Computed values

Bi4O7 [P-1] by r2SCAN -> bulk modulus 80 GPa; vs experiment: bulk modulus = 101 GPa (synchrotron powder XRD in a diamond anvil cell)